Calculated properties

DFT-LDA run on Sr3Al2Ge2 (Immm), -2.25% biaxial strain in the (100) plane, other dimensions held finished: density of states within about 0.2 eV of the Fermi energy = 0.294 states/eV per atom
DFT (PBEsol) run on shandite-type Co₃Sn₂S₂, biaxial ε∥ = -0.5%, (101̄0) plane finished: calculated band gap Eg = 0.0 eV [experimental value: unstrained Co3Sn2S2 (R-3m): band gap 0 eV (a metal, no gap)]
hybrid DFT (HSE06) run on trigonal BaZnS₂O₈ (P3̄) finished: calculated band gap Eg = 7.3 eV
DFT (r2SCAN) run on tetragonal MgTl₂CdF₆ (P4/mmm), at p = 12 GPa finished: V/N = 14 Å³ per atom
DFT (r2SCAN) run on tetragonal Fe₇Pd₉ (I4/mmm), (110)-plane biaxial strain: +1%, cell clamped out of plane (remark: not the ground state) finished: density of states within about 0.4 eV of the Fermi energy = 0.943 states/eV per atom, spin polarisation near the Fermi level = -17.18 %, largest atomic spin magnetic moment = 3.454 μ_B, energy relative to the unstrained structure = 3.202 meV atom⁻¹, mean in-plane stress σ∥ (positive = tensile) = 3.604 GPa
optPBE-vdW run on triclinic Hf₄CN₂ (P1), ordered P1 structure with 25% unlike-atom pairs (remark: doubtful: it includes the strain energy of another functional's geometry) finished: ΔE relative to the C2/m configuration = -21.59 meV atom⁻¹
MS2 run on pentaerythritol (C₅H₁₂O₄), at p = 4 GPa finished: calculated lowest direct band-gap energy E_dir = 5.966 eV
DFT (PBEsol) run on Mg4ZnSSe4 (P1), -1% uniaxial strain along [001] finished: conduction-band effective mass = 0.18 m_0
DFT (PBEsol) run on tetragonal SrMgPd₂Hg (I4̄m2), keeping the SrMgPd₂Zn lattice finished: bulk modulus B = 98 GPa
hybrid DFT (HSE06) run on monoclinic CuAgAsO₃ (Pc) finished: calculated band gap Eg = 2.6 eV
r2SCAN+rVV10 run on hexagonal Ba₄Pt₂AuZn (P6̄m2) finished: V/N = 38 Å³ per atom
MACE-MPA-0 (machine-learned potential) run on cubic Pd₂Si₃Ge (Pn3̄m) finished: formation energy = -0.2 eV atom⁻¹
HSEsol run on orthorhombic Ag₂In₂GaSn₃ (C222), biaxial ε∥ = +1%, (100) plane (remark: doubtful: it relaxed to a cell whose proportions differ from the given one's by over 8%) finished: calculated band gap Eg = 0.0 eV
r2SCAN+SOC run on orthorhombic BaSrHfS₄ (Cmmm), (001)-plane biaxial strain: +1%, cell clamped out of plane (remark: doubtful) finished: direction-averaged hole mass mh (harmonic mean) = 0.901 m_0
PBE+U run on monoclinic Ag₂FeV₃O₁₀ (Pm) finished: largest atomic spin magnetic moment = 4.210 μ_B
optB86b-vdW run on hexagonal Fe₄C₂AsSe (P6̄m2) finished: density of states within about 0.2 eV of the Fermi energy = 1.010 states/eV per atom, spin polarisation near the Fermi level = -39.11 %, largest atomic spin magnetic moment = 1.391 μ_B